Li2CuO2 (space group Immm) by PBEsol => V/N 9.7 Å3/atom [measured: volume 9.80 Å³/atom (diffraction)]
Ga$_{3}$InAs$_{3}$Sb (space group Cm) by PBE+D3(BJ) (remark: doubtful: the cell isn't fully relaxed) => V/N 25.9 Å3/atom
Ba2ScTaO6 (space group P4/mmm) by TPSS => V/N 14.1 Å3/atom
B4 MgO by r²SCAN+D4 => V/N 11.7 Å3/atom [measured: MgO (Fm-3m): volume 9.35 Å³/atom (300 K, diffraction)]
Na$_{2}$SnO$_{2}$ (space group P2$_{1}$2$_{1}$2$_{1}$) by SevenNet-l3i5+D3(BJ) (machine-learned potential) => V/N 16.2 Å3/atom
alpha-cristobalite SiO$_{2}$ (space group P4$_{3}$2$_{1}$2), P = 2.5 GPa by non-SCC DFTB (tight binding) => V/N 11.6 Å3/atom [measured: SiO2 (P41212) at ambient pressure: volume 14.36 Å³/atom (301 K, diffraction)]
Mo$_{3}$Pt (space group Pm-3m) by PET-OMat-S (machine-learned potential) => V/N 15.6 Å3/atom [measured: Mo3Pt (Pm-3n): volume 15.50 Å³/atom (diffraction)]
BaSrAsCl (space group P4/mmm) by PET-OMat-S (machine-learned potential) => V/N 33.6 Å3/atom
Re$_{3}$Mn$_{3}$Sn$_{2}$ (space group Pm) by PBE (remark: doubtful) => V/N 15.8 Å3/atom
GaP (space group P6$_{3}$/mmc), P = 1.5 GPa by GFN1-xTB (tight binding) => V/N 27.0 Å3/atom [measured: GaP (F-43m) at ambient pressure: volume 20.24 Å³/atom (diffraction)]
TiHfNb$_{3}$Ru$_{5}$ (space group Pm) by r2SCAN => V/N 15.7 Å3/atom
Te (space group Cmmm) by LDA => V/N 31.4 Å3/atom [measured: Te (P3121): volume 33.99 Å³/atom (diffraction)]
Lu$_{2}$GaAlO$_{6}$ (space group R3) by PBEsol => V/N 11.2 Å3/atom
YSc$_{2}$N$_{3}$ (space group Immm) by LDA => V/N 12.0 Å3/atom
tetragonal BiOBr, +1.5% [100] uniaxial strain by rev-vdW-DF2 => V/N 21.2 Å3/atom [measured: unstrained BiOBr (P4/nmm): volume 20.64 Å³/atom (diffraction)]
Ta$_{2}$O$_{5}$ (space group I4/mmm), P = 1.5 GPa by PBE => V/N 19.1 Å3/atom [measured: Ta2O5 (Pmmm) at ambient pressure: volume 12.73 Å³/atom (diffraction)]